According to r2SCAN+rVV10, Al$_{2}$Te$_{5}$ (aluminum telluride) (#87) has a formation energy per atom of -0.39 eV/atom.
According to DFT-r2SCAN, YMnB4 (Pbam) has a formation energy per atom of -0.66 eV/atom.
At the DFT-r2SCAN level, rhodium oxyhydroxide (#31) shows a crystallographic density D$_{x}$ of 6.83 g/cc.
At the G0W0@r2SCAN level, H$_{2}$·H$_{2}$O (#92) shows a calculated minimum direct gap minus fundamental gap from G0W0, excluding exciton binding of 0.20 eV.
According to BEEF-vdW against the same mixture, Ga2HfO4 (P2/m) (compare: mixture) has a BEEF-vdW energy relative to the mixture of competing phases of -7 meV/atom.
According to DFT-r2SCAN, palladium diantimonide (#12) (non-spin-polarized) has a volume of 26.0 Å³/atom. Experimentally, PdSb2 (Pa-3) has a volume of 22.51 Å³/atom (diffraction).
According to DFT-PBE, LaVON$_{2}$ (#63) has a crystallographic density D$_{x}$ of 4.87 g/cc, a formation energy ΔE$_{cp}$ relative to the most competing phases of 121 meV/atom and a cohesive energy of 6.36 eV/atom.
According to PBE0, rubidium tetrafluoroaurate (#84) has a calculated E$_{g}$ (direct) of 5.93 eV, a crystallographic density D$_{x}$ of 3.35 g/cc and a formation energy ΔE$_{cp}$ relative to the most competing phases of 41 meV/atom. When RbAuF4 (KBrF4 type, I4/mcm) is measured, the density is 5.25 g/cm³ (powder, X-ray density).
At the r2SCAN+rVV10 level, TlAuI4 (P21/c) shows a crystallographic density D$_{x}$ of 6.61 g/cc and a cohesive energy of 2.27 eV/atom.
At the DFT-PBE level, LaGeTaO$_{6}$ (#149) shows a volume of 13.6 Å³/atom.
At the DFT-PBE level, Cs$_{3}$Tl$_{3}$SnBi$_{2}$ intermetallic (#31) shows a calculated E$_{gap}$ of 0.78 eV.
According to DFT-PBE, hcp hafnium(0001) surface (#194) has an electron work function of 4.32 eV. In experiments on Hf (hcp, P63/mmc), the work function is 3.9 eV (photoemission).